Simulation summary

Calculations on TiVNi2Si2 [Pmn21] with r2SCAN yield a magnetic moment per atom of 0.16 μ_B/atom. With optB86b-vdW, we obtain for Lu$_{3}$YTeSe$_{5}$ [Cm] a magnetic moment per atom of 0.00 μ_B/atom. Calculations on quadruple perovskite LaCu$_{3}$Fe$_{4}$O$_{12}$ with PBE+U yield a computed E$_{gap}$ of 0.71 eV. With PBE, we obtain for ThI₂Cl₂ [#98] an E$_{f}$ of -1.72 eV per atom. With r2SCAN, we obtain for Os2SbAsTe2 [P21] a bulk modulus B$_{0}$ of 136 GPa. With r2SCAN, we obtain for TiTaN$_{3}$ [Pnma] an E$_{f}$ of -1.28 eV per atom. Calculations on P$_{2}$S$_{8}$ [Cc] with r2SCAN+D4 yield a magnetic moment per atom of 0.00 μ_B/atom. With r2SCAN+rVV10, we obtain for Rb$_{2}$CuFeCl$_{6}$ [R$\bar{3}$m] an E$_{f}$ of -1.58 eV per atom. Calculations on 2H β-CuSCN with r2SCAN+D4 yield a volume of 16.7 Å³/atom. When CuSCN (Pbca) is measured, the volume is 16.53 Å³/atom (diffraction). With r2SCAN+U, we obtain for RbKMnF$_{6}$ [F$\bar{4}$3m] (remark: the magnetic order is undecided) a magnetic moment per atom of 0.33 μ_B/atom. Calculations on Nb$_{6}$C$_{3}$Te$_{5}$ [P31m] with PBE yield an E$_{f}$ of -0.49 eV per atom. Calculations on ZrVF$_{6}$ [Fm$\bar{3}$m] (gap: HSE06, wavelength: 589, thickness: 500) with r2SCAN+U with independent particles and HSE06's gap, at long wavelengths yield a n(0) (IPA) of 1.52 and a zero-frequency birefringence at the independent-particle level of 0.003.